First-principles data

AsMnNb [P-62m]
functional: SevenNet-0 (machine-learned potential)
remark: not the ground state; without LO-TO splitting
highest zone-center phonon frequency: 258 cm-1

Ag3HfKTe4 [P-43m]
functional: LDA
remark: without LO-TO splitting
highest zone-center phonon frequency: 221 cm-1

AuCl6Cs2Cu [I4/mmm]
functional: r2SCAN
remark: without LO-TO splitting
highest zone-center phonon frequency: 367 cm-1

BaPrAlO4 [I4mm]
functional: SevenNet-l3i5 (machine-learned potential)
remark: doubtful: it relaxed to a cell whose proportions differ from the given one's by over 8%; without LO-TO splitting
highest zone-center phonon frequency: 613 cm-1

Ag2PdSe2 [Immm]
functional: PET-OMAD-S (machine-learned potential)
remark: without LO-TO splitting
highest zone-center phonon frequency: 208 cm-1

CoInAl2 [Cmcm]
functional: PBEsol
remark: without LO-TO splitting
highest zone-center phonon frequency: 335 cm-1

Cl4KSb [C2/m]
functional: PBEsol+D3
remark: doubtful: it relaxed to a cell whose proportions differ from the given one's by over 8%; without LO-TO splitting
highest zone-center phonon frequency: 260 cm-1

B1 indium nitride
functional: PBEsol
remark: without LO-TO splitting
highest zone-center phonon frequency: 273 cm-1
experiment: InN (F-43m): highest zone-centre phonon = 457 cm⁻¹ (film, Raman scattering)

Hf4N5 [C2/m]
functional: MACE-MPA-0 (machine-learned potential)
remark: without LO-TO splitting
highest zone-center phonon frequency: 663 cm-1

Au3RuF7 [Imm2]
functional: PBEsol
remark: without LO-TO splitting
highest zone-center phonon frequency: 596 cm-1

CH7In3O [P-1]
functional: rVV10
remark: without LO-TO splitting
highest zone-center phonon frequency: 2063 cm-1

Cu3NbSe3Te [R3m]
functional: PBEsol
remark: without LO-TO splitting
highest zone-center phonon frequency: 312 cm-1